Simulation summary

With DFT (PBE), we obtain for tetragonal WPt₃ intermetallic (I4/mmm, tetragonal) (-0.75% equibiaxial strain in (001)) (remark: without LO-TO splitting) a top optical phonon of 183 cm-1.
With PET-OMAD-S (machine-learned potential), we obtain for Pb2SnS3 (P-3m1) (at 2 GPa) (remark: without LO-TO splitting) a top optical phonon of 226 cm-1.
With rigid-ion Morse (force field), we obtain for cubic BaSrTi₂O₆ (barium strontium titanium oxide) (Fm3̄m, cubic) (uniaxial [111] strain of +3%, laterally clamped) (remark: without LO-TO splitting) a top optical phonon of 775 cm-1.
With PET-OMat-S (machine-learned potential), we obtain for rhombohedral InScN₂ (indium scandium nitride) (R3m, rhombohedral) (remark: without LO-TO splitting) a top optical phonon of 619 cm-1.
With MEAM (force field), we obtain for cubic SiC₇ (P4̄3m, cubic) ((001) plane strained biaxially by +2.4%, remaining dimensions unchanged) (remark: without LO-TO splitting) a top optical phonon of 1057 cm-1.
Calculations on a two-dimensional structure of ZrSnS₄ (zirconium tin sulfide) (uniaxial ΔL/L0 = +0.8% along the in-plane direction orthogonal to a shortest lattice vector) with DFT (PBEsol) (remark: without LO-TO splitting) yield a top optical phonon of 345 cm-1.
Calculations on orthorhombic In₃GaP₄ (indium gallium phosphide) (Amm2, orthorhombic) ([100]–[010] shear strain: +3.38%) with r2SCAN meta-GGA (remark: without LO-TO splitting) yield a top optical phonon of 345 cm-1.
Calculations on rhombohedral CdHgSTe (R3m, rhombohedral) with PET-OMat-S (machine-learned potential) (remark: without LO-TO splitting) yield a top optical phonon of 241 cm-1.
With DFT (PBEsol), we obtain for rhombohedral BAlAsSb (R3m, rhombohedral) (remark: without LO-TO splitting) a top optical phonon of 601 cm-1.
Calculations on AgHgPS3 (Cc) with PET-OMAD-S (machine-learned potential) (remark: without LO-TO splitting) yield a top optical phonon of 440 cm-1.
Calculations on CuBr-IV with DFT-LDA (remark: without LO-TO splitting) yield a top optical phonon of 185 cm-1. In experiments on CuBr (F-43m), the highest zone-centre phonon is 135 cm⁻¹ (77 K, inelastic neutron scattering).
Calculations on cubic Ir₃In intermetallic (Pm3̄m, cubic) with DFT (PBEsol) (remark: without LO-TO splitting) yield a top optical phonon of 206 cm-1.
Calculations on monoclinic Sc₂Ti₂O₇ (scandium titanium oxide) (C2/m, monoclinic) (uniaxial [100] strain of +1.5%, laterally clamped) with DFT (PBEsol) (remark: without LO-TO splitting) yield a top optical phonon of 849 cm-1.
Calculations on a two-dimensional structure of InTe (indium telluride) with PET-OMAD-S+D3(BJ) (machine-learned potential) (remark: without LO-TO splitting) yield a top optical phonon of 209 cm-1.
With SevenNet-0 (machine-learned potential), we obtain for tetragonal Pb₂HfTiO₆ (lead hafnium titanium oxide) (P4/mmm, tetragonal) (remark: without LO-TO splitting) a top optical phonon of 715 cm-1.
Calculations on orthorhombic OsSb₂ (osmium antimonide) (Pnnm, orthorhombic) with r2SCAN meta-GGA (remark: without LO-TO splitting) yield a top optical phonon of 234 cm-1.
With DFT (PBEsol), we obtain for Mg3PAs (Pmm2) (+1% biaxial strain in the (001) plane) (remark: without LO-TO splitting) a top optical phonon of 362 cm-1.
Calculations on a two-dimensional structure of MgI₂ (magnesium iodide) (uniaxial ΔL/L0 = +1.6% along the in-plane direction orthogonal to a shortest lattice vector) with vdW-DF-cx (remark: without LO-TO splitting) yield a top optical phonon of 302 cm-1.
Calculations on wurtzite AlN (P63mc) (on the lattice of GaN) with PET-MAD-S 1.6 (machine-learned potential) (remark: without LO-TO splitting) yield a top optical phonon of 672 cm-1. Measurements on AlN (F-43m) find a highest zone-centre phonon of 646 cm⁻¹ (film, infrared spectroscopic ellipsometry).
With MACE-MPA-0 (machine-learned potential), we obtain for rhombohedral Ta₂MoCo₉ intermetallic (R3m, rhombohedral) (remark: without LO-TO splitting) a top optical phonon of 271 cm-1.
With DFT (PBEsol), we obtain for monoclinic BiTl₂SbS₄ (C2/m, monoclinic) (remark: without LO-TO splitting) a top optical phonon of 239 cm-1.
With DFT (PBEsol), we obtain for MoP (P-6m2) (-0.8% uniaxial strain along [0001]) (remark: without LO-TO splitting) a top optical phonon of 416 cm-1. Experimentally, unstrained MoP (P-6m2) has a highest zone-centre phonon of 409 cm⁻¹ (single crystal, Raman at room temperature).
With MACE-MPA-0 (machine-learned potential), we obtain for HfZn3 (I4/mmm) (remark: without LO-TO splitting) a top optical phonon of 178 cm-1.
With PBE+D3(BJ), we obtain for AlCu2InO4 (P-3m1) (-0.8% biaxial strain in the (0001) plane) (remark: without LO-TO splitting) a top optical phonon of 744 cm-1.
Calculations on rhombohedral MgSnN₂ (magnesium tin nitride) (R3m, rhombohedral) with MACE-MPA-0 (machine-learned potential) (remark: without LO-TO splitting) yield a top optical phonon of 633 cm-1.
With PET-OMat-S (machine-learned potential), we obtain for Sr2Ag2SiGe (Pmm2) (remark: doubtful: it relaxed to a cell whose proportions differ from the given one's by over 8%; without LO-TO splitting) a top optical phonon of 252 cm-1.
Calculations on a two-dimensional structure of GeP (ε_biax = +0.75% in plane) with PET-OMAD-S (machine-learned potential) (remark: without LO-TO splitting) yield a top optical phonon of 382 cm-1.
With MACE-MPA-0 (machine-learned potential), we obtain for hexagonal NaAuTe (sodium gold telluride) (P6₃/mmc, hexagonal) (uniaxial strain ∥ [0001]: -1%) (remark: without LO-TO splitting) a top optical phonon of 140 cm-1.
Calculations on Fe2Pt3CoNi2 (Pmm2) with SevenNet-0 (machine-learned potential) (remark: without LO-TO splitting) yield a top optical phonon of 198 cm-1.
With SevenNet-0 (machine-learned potential), we obtain for cubic CsRbZrCl₆ (cesium rubidium zirconium chloride) (F4̄3m, cubic) (remark: without LO-TO splitting) a top optical phonon of 306 cm-1.
With DFT (PBE), we obtain for cuprite (Cu₂O) (+4.5% equibiaxial strain in (001)) (remark: without LO-TO splitting) a top optical phonon of 604 cm-1. Experimentally, unstrained Cu2O (cuprite, Pn-3m) has a highest zone-centre phonon of 605 cm⁻¹ (single crystal, infrared reflectance with Kramers-Kronig transformation).
With PET-OMat-S (machine-learned potential), we obtain for AlBNAs (R3m) (remark: without LO-TO splitting) a top optical phonon of 833 cm-1.